An atomically thin sheet of HfTe₅ (Cm) (number of layers: 2) was studied in HSE06+D3, where its theoretical energy gap equals 0.72 eV. When bulk HfTe5 (Cmcm) is measured, the band gap is 0.01 eV (single crystal, 15 K, ARPES). the (110) ordered Zr₀.₈Ti₀.₂C surface (I4/mmm) (film thickness 9.2 Å) was studied in hybrid DFT (HSE06), where its theoretical energy gap equals 0.00 eV. PtSeTe (P2₁/m) was studied in hybrid DFT (HSE06), where its theoretical energy gap equals 0.00 eV. Within DFT (r2SCAN), Ba₅Sb₄ (Cmce) is found to have a theoretical energy gap of 0.52 eV.